First-principles data

BaCu2GeS4 in P3121, trigonal; vdW-DF3-opt2; calculated electronic band gap: 1.00 eV; vs lab value: band gap 2.47 eV (powder)
cotunnite-type CaH2 in Pnma; HSEsol; lattice parameter along the a axis: 5.834 Å; b: 3.534 Å; c lattice constant: 6.698 Å; vs lab value: a = 5.945, b = 3.592, c = 6.805 Å (powder X-ray diffraction, on the paper's own axes)
YCu2 in Imma; revPBE; compression modulus: 75 GPa
cooperite (PtS), using the r²SCAN-relaxed structure; r²SCANh; calculated electronic band gap: 1.52 eV; vs lab value: optical gap 0.8 eV (300 K, direct)
MnAl2O4 spinel in Fd-3m; r²SCAN+D4 (remark: in its own antiferromagnetic order); net magnetization: 0.00 μB per atom
Tl6SeI4 in P4/mnc, tetragonal; DFT (PBE); volume per atom: 41.5 Å³ per atom; vs lab value: volume 37.04 Å³/atom (diffraction)
Ba2YInSe5 in Cmc21, orthorhombic; BLYP; volume per atom: 33.0 Å³ per atom; vs lab value: volume 29.37 Å³/atom (153 K, diffraction)
cubic PbF2; HSEsol; high-frequency dielectric constant: 3.10; vs lab value: electronic permittivity 2.9 (fluorite, approximate value)
orthorhombic CrAs; DFT (PBEsol); formation enthalpy: -0.21 eV/atom
NaGe3P3 in Pmc21; revTPSS; lattice parameter along the a axis: 3.616 Å; b: 8.467 Å; c lattice constant: 10.357 Å; vs lab value: a = 3.628, b = 8.407, c = 10.332 Å (93 K, diffraction, on the paper's own axes)
alpha-KHF2; r²SCAN0 (remark: the highest polar mode's); frequency of the q = 0 transverse optical mode: 1352 cm⁻¹
ZrSiS in P4/nmm, tetragonal; LAK; elastic stiffness constant C33: 156 GPa; elastic stiffness constant C44: 90.1 GPa; elastic stiffness constant C66: 124 GPa